Formula & Symmetry & System & Method & Remark & Result & experimental value \\
\hline
8H-ZnS & - & biaxial ε$_{∥}$ = +1%, (0001) plane & SevenNet-l3i5 (machine-learned potential) & - & average volume per atom 20.5 Å^3/atom & unstrained ZnS (8-layer polytype, P63mc): volume 19.71 Å³/atom (diffraction) \\
SrSi6N8 & Imm2 & - & PET-OMat-S (machine-learned potential) & - & E$_{form}$ -1.17 eV per atom & - \\
C2 Hf1 Ti1 & R-3m & biaxial ε$_{∥}$ = -0.75%, (0001) plane & LAK & - & calculated E$_{g}$ 0.00 eV & - \\
S1 Se1 Zn2 & P3m1 & biaxial ε$_{∥}$ = +1%, (0001) plane & Stillinger-Weber (force field) & - & E$_{strain}$ 1.778 meV/atom; direction-averaged in-plane stress σ$_{ip}$ (positive for tension) 1.318 GPa & - \\
rhombohedral RbGeI$_{3}$ & R3m & biaxial ε$_{∥}$ = -3%, (10-10) plane & vdW-DF-cx & doubtful: the k-mesh, or the interpolation on it, may be too coarse & hole effective mass (harmonic mean over directions) 0.070 m₀; E$_{strain}$ 6.762 meV/atom & - \\
Nb3 Sb1 & Pm-3n & [110] axis strained uniaxially by +1% & PBE & - & average volume per atom 18.5 Å^3/atom & unstrained Nb3 Sb1 (Pm-3n): volume 18.24 Å³/atom (diffraction) \\
rock salt AlN & - & (110)-plane biaxial strain: -4.5%, cell clamped out of plane & r2SCAN & - & lowest optical-branch frequency at the BZ center (negative for an imaginary mode) 532.5 cm-1 & - \\
S8 Ti1 Zr3 & Pmm2 & - & PBE+U+D3(BJ) & doubtful: it relaxed to a cell whose proportions differ from the given one's by over 8% & average volume per atom 22.4 Å^3/atom & - \\
Mo1 Nb1 S1 Se3 & P3m1 & - & r2SCAN+rVV10 & - & D(E$_{F}$) 0.475 states/eV per atom & - \\
As1 Rh4 Sn1 & R-3m & - & PET-OMat-S (machine-learned potential) & without LO-TO splitting & highest Γ-point phonon frequency 272 cm-1 & - \\
C7 Si5 & Cm & biaxial ε$_{∥}$ = +0.5%, (010) plane & r2SCAN+D3(BJ) & - & density of states within about 0.4 eV of the Fermi energy 0.087 states/eV per atom & - \\
O6 Pb1 Sn1 Sr1 Zr1 & I-4 & - & vdW-DF-C09 & - & calculated E$_{g}$ (direct) 3.306 eV & - \\
ZrO2 & P42/nmc & - & rigid-ion Morse (force field) & doubtful; without LO-TO splitting & highest Γ-point phonon frequency 913 cm-1 & highest zone-centre phonon 648 cm⁻¹ (tetragonal, powder, Raman spectroscopy) \\
cotunnite-type PbF$_{2}$ & - & - & PBE & - & average volume per atom 16.4 Å^3/atom & volume 15.91 Å³/atom (diffraction) \\
Cl2 Cs1 K1 & Cmcm & - & LDA & doubtful: it includes the strain energy of another functional's geometry & E$_{form}$ -2.12 eV per atom & - \\
BaCaSn2O6 & Amm2 & - & SevenNet-0 (machine-learned potential) & - & lowest optical-branch frequency at the BZ center (negative for an imaginary mode) 61.76 cm-1 & - \\